crystal, symmetry, system, method, remark, atomic volume [Å3/atom], expt.
Pb4SnSeTe4, R3m, -, PET-OMat-S (machine-learned potential), -, 33.9, -
NiAs-type vanadium phosphide, -, -, GGA-PBE, -, 13.4, volume = 13.62 Å³/atom (diffraction)
CaI2 (calcium iodide), Pnnm, +0.8% uniaxial strain along [010], DFT-LDA, -, 37.9, -
MnFeNi6, P4/mmm, -, DFT-LDA, -, 10.3, -
GaAlAs2, P3m1, -, GGA-PBEsol, -, 23.0, -
MgZnO2, P3m1, +3.6% uniaxial strain along [0001], DFT-LDA, -, 11.5, -
MgZnSe2, R-3m, -, GGA-PBE, -, 20.1, -
NaNCO, R3m, +2.4% uniaxial strain along [0001], DFT-LDA, -, 13.0, unstrained NaNCO (R3m): volume = 13.93 Å³/atom (diffraction)
BaCdPb2, Amm2, -, SevenNet-0 (machine-learned potential), doubtful: it relaxed to a cell whose proportions differ from the given one's by over 8%, 37.3, -
Ca3PBi, Pmm2, -, r²SCAN+D3(BJ), -, 34.7, -
ZnHgSSe, P3m1, -, GGA-PBEsol, -, 23.8, -
Ba2ZnSb2, Ibam, -0.5% biaxial strain in the (001) plane, GGA-PBE, -, 35.7, "unstrained Ba2ZnSb2 (Ibam): volume = 35.37 Å³/atom (200 K, diffraction)"
α-silicon nitride, P31c, -0.5% biaxial strain in the (0001) plane, GGA-PBEsol, -, 10.5, unstrained Si3N4 (P31c): volume = 10.49 Å³/atom (diffraction)
PbCdS2, P4/mmm, at 1.5 GPa, SCAN, -, 22.8, -
CoNi7Ge4Si4, Pm, -, r²SCAN, -, 12.5, -
SnGe4Te5, Cm, +1.2% uniaxial strain along [100], DFT-LDA, -, 27.2, -
MnFeNi2, Pmm2, -3.6% uniaxial strain along [100], GGA-PBEsol, doubtful, 10.4, -
HFeS2, Cmcm, -, GGA-PBE, doubtful, 13.9, -
ZrNb2N3, I4/mmm, -, r²SCAN, -, 11.3, -
SiO2 (silica), Ima2, +2% biaxial strain in the (001) plane, WC, -, 18.1, unstrained SiO2 (P3221): volume = 12.56 Å³/atom (diffraction)
Nb4AsP3, Cc, Cc order with 50% unlike pairs, PET-MAD-S 1.6 (machine-learned potential), -, 16.4, -
Cs2AgSbI6 (cesium silver antimony iodide), P4/mmm, -, PBE+D3(BJ), -, 43.5, -
TiMoAl6, P4/mmm, -2.4% biaxial strain in the (001) plane, EAM (force field), -, 16.8, -
WZrS3Te, P-6m2, -, PBE+D3(BJ), -, 20.4, -
rutile-type ZrO2, P42/mnm, -0.75% biaxial strain in the (001) plane, GGA-PBE, -, 12.8, "unstrained ZrO2 (P21/c): volume = 11.73 Å³/atom (298 K, diffraction)"
In3GaSe4, Cmmm, +3% uniaxial strain along [001], r²SCAN, -, 24.6, -
HfO2, C2/m, -0.8% biaxial strain in the (100) plane, r²SCAN, -, 14.2, unstrained HfO2 (P21/c): volume = 11.53 Å³/atom (diffraction)
Ta3Nb2Ru5, P4/mmm, -2% biaxial strain in the (110) plane, PET-MAD-S 1.6 (machine-learned potential), doubtful: it relaxed to a cell whose proportions differ from the given one's by over 8%, 15.5, -
Na2PtH6, Fm-3m, -, GGA-PBEsol, -, 10.5, -
HfVO4, P21, -, PET-OMat-S (machine-learned potential), -, 11.5, -
InAlO3, R3c, -, GGA-PBE, -, 10.5, -
LiMg6MnO8, P4/mmm, -2% biaxial strain in the (100) plane, PET-OMat-S (machine-learned potential), -, 9.4, -